Calculated properties

zinc-blende GaP (F-43m) by rVV10 (remark: without LO-TO splitting) -> top optical phonon 341 cm-1; vs experimental value: highest zone-centre phonon = 365 cm⁻¹ (zincblende, quoted experimental phonon frequency)
NaCl-type NaBr, using the r2SCAN-rVV10 relaxed structure by evGW0 -> calculated least direct gap 7.63 eV; vs experimental value: band gap = 7.5 eV (NaCl structure, approximate value)